Calculated properties

According to DFT (r2SCAN), LiK$_2$BiF$_6$ (#148) has a total (electronic + ionic) dielectric constant of 12.4. According to vdW-DF3-opt2, Sr$_6$ZrO$_8$ (#225) (uniaxial [111] strain of +4.5%) has a volume per atom of 17.7 Å^3/atom. At the PET-OMat-S (machine-learned potential) level, In$_3$AlP$_4$ (#25) shows a Tr(κ$_L$)/3 at 300 K of 26.82 W/m-K and an average κ$_L$ at 300 K (isotopically pure) of 26.91 W/m-K. According to r2SCAN+D3(BJ), CaLa$_2$O$_4$ (#227) has a volume per atom of 18.5 Å^3/atom. According to PET-OMAD-S (machine-learned potential), WSnO4 (Pnna) (remark: without LO-TO splitting) has a maximum zone-center phonon frequency (no LO-TO splitting) of 944 cm-1. Experiment gives it a highest zone-centre phonon of 778 cm⁻¹ (powder, micro-Raman spectroscopy). According to hybrid DFT (HSE06), TiCoAl$_5$ (#123) has a computed energy gap of 0.00 eV. According to optPBE-vdW, Pt$_{10}$CuNi (#44) (remark: doubtful) has a volume per atom of 15.4 Å^3/atom. At the DD-RSH-CAM level, Cs$_2$Sb$_2$STe$_2$Se (#1) shows a computed E$_g$^dir of 2.506 eV. At the HSE12 level, MgAl2S4 (P-42m) shows a volume per atom of 21.7 Å^3/atom. Measurements on MgAl2S4 (Pnma) find a volume of 19.10 Å³/atom (diffraction). At the r2SCAN+SOC level, ZrNbSn (I4/mmm) shows a volume per atom of 21.3 Å^3/atom. At the HISS level, RbAgMg2Sb2 (P4mm) shows a mean density of states in a window of roughly ±0.4 eV centred on E$_F$ of 0.093 states/eV per atom. According to MACE-MPA-0 (machine-learned potential), Hf$_2$Mo (#123) has an elastic modulus C$_{44}$ of 33.58 GPa, a Poisson's ratio ν$_H$ in the Hill approximation of 0.367, a longitudinal wave speed c$_L$ in a polycrystal of 3.719 km s⁻¹, a polycrystalline transverse sound velocity of 1.702 km s⁻¹ and a Debye temperature from elastic wave velocities of 210.9 K.